At the r2SCAN level, orthorhombic ordered Mg0.25Cd0.25Zn0.5S (Pmm2) shows a D_calc of 3.79 g cm⁻³, an energy relative to competing phases of 25 meV/atom and a cohesive energy per atom of 3.28 eV/atom. According to r2SCAN, Rh7CuGe8 (Pm) has a formation energy per atom of -0.5 eV/atom. According to DD-r2SCANH with spin-orbit coupling, triclinic Nb4O9(O2) (P1) has a calculated band gap Eg of 3.9 eV. At the r2SCAN+rVV10 level, the (100) surface of Li2MgB4C4 (C2/c) shows an electron affinity (semilocal DFT) of 0.67 eV and an ionisation potential from a semi-local functional of 1.96 eV. According to r2SCAN, rhombohedral Ga7Al9SiAs15 (R3m) has a calculated band gap Eg of 0.0 eV. According to r2SCAN, double perovskite Ba2YBiO6 (Fm-3m) has a formation energy per atom of -2.7 eV/atom. At the r2SCAN level, trigonal Cu3Zn2Al (P-3m1) shows a formation energy per atom of -0.2 eV/atom. According to r2SCAN, hexagonal CrCo2 (P63/mmc) has a magnetic moment of 0.8 μB/atom. At the HSE06 level, monoclinic ordered Hf0.5Ti0.5O2 (C2) shows a calculated Eg (direct) of 4.07 eV and a calculated Eg (with SOC) of 3.80 eV. As measured, Hf0.5Ti0.5O2 (orthorhombic, Pbcn) has an optical gap of 3.42 eV (film, annealed, indirect allowed transition, XPS Hf:Ti 0.38:0.62, optical absorption). According to r2SCAN, hexagonal InGaO3 (P63/mmc) has a D_calc of 6.71 g cm⁻³, an energy relative to competing phases of -2 meV/atom and a cohesive energy per atom of 4.72 eV/atom. According to r2SCAN+D4, Bi2O3 (P4/nmm) (orbitals: Bi O) has a proportion of bismuth p states at the bottom of the conduction band of a free-standing single layer of 81 %, an O s-orbital character of the CBM in the freestanding monolayer of 8 % and a proportion of oxygen p states at the bottom of the conduction band of a free-standing single layer of 1 %. At the r2SCAN+rVV10 level, Be7AlAsTe7 (Pmm2) shows a modulus of elasticity in shear of 43 GPa and an E-modulus of 104 GPa. At the the study of a defect (r2SCAN+rVV10, against HSE06's band edges) level, H in an interstitial position in monoclinic AgBeGaTe3 (Cc) shows an E_form (mid-gap Fermi level, growth conditions favoring the defect) of 1.75 eV. According to RPBE, a (001)-oriented tetragonal LaRu2Si surface (I41/amd) has an adsorption energy of intact N2 (RPBE) of -0.66 eV. According to r2SCAN+rVV10, a (001)-oriented monoclinic RbPd2Sb2 surface (C2/m) has a surface formation energy of 0.4 J/m². At the HSE06 level, corundum-type V2O3 (R-3c) shows a calculated band gap Eg of 1.7 eV. Measurements on V2O3 (C2/c) find a band gap of 0.6 eV (at an unstated temperature). According to r2SCAN+rVV10, a (10-14)-oriented rhombohedral In31NbSe32 surface (R3m) has a surface formation energy of 0.4 J/m². At the r2SCAN level, a (150)-oriented orthorhombic Fe3Al2Si4 surface (Cmcm) (spin-paired calculation) shows a vacuum work function of 4.8 eV. At the r2SCAN level, orthorhombic NaSr2Ir6B6 (Fddd) shows a D_calc of 10.48 g cm⁻³, an energy relative to competing phases of -12 meV/atom, a cohesive energy per atom of 6.27 eV/atom and a Fermi-level density of states of 0.18 per eV per atom. At the HSE06+D3 level, rhombohedral AlSbO3 (R-3) shows a magnetic moment of 0.0 μB/atom. According to r2SCAN, Hf3Zr9O23 (P1) has a formation energy per atom of -3.7 eV/atom. According to r2SCAN+rVV10, monoclinic Ca3Mg5F16 (P21/c) has a volume per atom of 12 Å3/atom. According to r2SCAN+rVV10, tetragonal ordered RhIn0.5Ga0.5 (P4/mmm) has a modulus of elasticity in shear of 79 GPa and an E-modulus of 208 GPa. According to r2SCAN, a (100)-oriented cubic Ti3WCo2O surface (Fd-3m) has a surface formation energy of 2.9 J/m².